Calculated properties

Q: What does PBE give for tetragonal ScCu2Si2 (I4/mmm)?
A: The energy of formation is -0.5 eV/atom.

Q: What does HSE06 with spin-orbit coupling give for monoclinic platinum disulphide (C2/m)?
A: The excess of the least direct gap over the band gap by HSE06 with spin-orbit coupling is 0.75 eV and the narrowing of HSE06's band gap by spin-orbit coupling is 0.03 eV.

Q: What does r²SCAN+rVV10 give for orthorhombic RbBiO3 (Cmmm)?
A: The volume is 16 Å³/atom.

Q: What does r²SCAN give for hexagonal Ru8B7P (P-6m2)?
A: The energy of formation is -0.3 eV/atom.

Q: What does PBE give for tetragonal strontium magnesium tungstate (I4/m)?
A: The energy of formation is -2.8 eV/atom.

Q: What does PBE give for LiYSbH (P-6m2)?
A: The calculated least direct gap is 0.98 eV.

Task: estimate the PBE0 result for cubic barium calcium tungsten oxide.
Answer: net moment 0.0 μB/atom

Task: estimate the PBE result for cubic LiIrSn2 (Fm-3m).
Answer: calculated band gap 0.0 eV

Task: estimate the HSEsol result for RaSrI4 (P212121).
Answer: calculated band gap 4.7 eV

Task: estimate the r²SCAN result for BaLaNiRuO6 (F-43m).
Answer: density 7.12 g/cm³ and cohesive energy 5.66 eV/atom

Task: estimate the a learned potential, on a structure that the potential relaxed and DFT didn't result for cubic DyRh4Sn3 (Im-3m).
Answer: volume by a learned potential, on a structure that it relaxed and DFT didn't 17.06 Å³ per atom, formation energy by a learned potential, on a structure that it relaxed and DFT didn't -0.657 eV per atom and energy above rivals by a learned potential, on a structure that it relaxed and DFT didn't 98 meV per atom

Q: What does r²SCAN+U give for tetragonal Mn3Fe2O2F8 (P-42_1m)?
A: The density is 4.20 g/cm³ and the energy above competing phases is 38 meV/atom.

Q: What does HSE06 give for monoclinic Zr2I3Br (Cm)?
A: The calculated least direct gap is 0.81 eV.

Q: What does r²SCAN+U give for MnVSiO5 (Cc)?
A: The density is 4.14 g/cm³ and the energy above competing phases is 22 meV/atom.

As measured, CaSnO3 (Pnma) has an optical gap of 4.44 eV (at an unstated temperature).
Task: estimate the r²SCAN+rVV10 result for orthorhombic calcium metastannate.
Answer: calculated band gap 3.3 eV

Q: What does r²SCAN give for tetragonal V2NiAl7 (I4/mmm)?
A: The calculated band gap is 0.0 eV.

In experiments on EuSe (Fm-3m), the bulk modulus is 52 GPa (high-pressure compression).
Q: What does r²SCAN give for rock-salt EuSe (Fm-3m)?
A: The bulk modulus is 46 GPa.

Task: estimate the r²SCAN+rVV10 result for hexagonal potassium hexafluorochromate(IV) (remark: the magnetic order is undecided).
Answer: largest atomic moment 1.60 μB, magnetisation 0.19 T and lead of parallel spins over the best other order 0.0 meV per magnetic atom

Task: estimate the PBE+U result for monoclinic Cr2VWO8 (C2/m).
Answer: calculated least direct gap 0.48 eV

Q: What does PBEsol give for gudmundite (FeSbS)?
A: The calculated least direct gap is 0.69 eV.

Measurements on LiCdBO3 (P-6) find a density of 4.5 g/cm³ (hexagonal, single crystal).
Q: What does r²SCANh give for hexagonal lithium cadmium borate (P-6)?
A: The calculated least direct gap is 3.94 eV, the density is 4.59 g/cm³ and the energy above competing phases is -20 meV/atom.

In experiments on KCaF3 (Pnma), the density is 2.67 g/cm³ (single crystal, laser host, lightly Yb-doped).
Q: What does r²SCAN+rVV10 give for rhombohedral potassium calcium trifluoride (R3c)?
A: The density is 2.75 g/cm³, the energy above competing phases is 16 meV/atom and the cohesive energy is 4.90 eV/atom.

Q: What does r²SCANh give for rhombohedral Ba4HfTi3O12 (R3m)?
A: The volume is 13 Å³/atom.

Experimentally, BaMgF4 (Cmc21) has a volume of 14.47 Å³/atom (150 K, diffraction).
Task: estimate the PBE0 result for orthorhombic barium magnesium tetrafluoride (Cmc2_1).
Answer: volume 15 Å³/atom

Q: What does PBE give for MnS3 (Pnma)?
A: The energy of formation is -0.2 eV/atom.

Task: estimate the r²SCAN+D4 result for hexagonal Ge2TeSe (P6_3mc).
Answer: energy of formation -0.1 eV/atom

Experiment gives LiGaTe2 (I-42d) a band gap of 2.41 eV (chalcopyrite, single crystal, 298 K).
Q: What does HSE06 give for chalcopyrite LiGaTe2 (I-42d)?
A: The calculated least direct gap is 2.64 eV.

Task: estimate the r²SCAN result for hexagonal Th7Ru3 (P6_3mc).
Answer: bulk modulus 78 GPa

Q: What does r²SCAN give for rhombohedral K3Ca2Cm3S8 (R-3m)?
A: The calculated least direct gap is 2.27 eV.

Task: estimate the PBE result for tetragonal Cr5MnB4 (P4/m).
Answer: energy of formation -0.4 eV/atom

Task: estimate the r²SCAN result for rhombohedral CaMgSn2N4 (R-3m).
Answer: density 6.12 g/cm³, energy above competing phases 47 meV/atom and cohesive energy 4.19 eV/atom

Measurements on Cs3Mo2Br9 (P63/mmc) find a volume of 33.06 Å³/atom (diffraction).
Task: estimate the r²SCAN+rVV10 result for rhombohedral Cs3Mo2Br9 (R3m).
Answer: volume 33 Å³/atom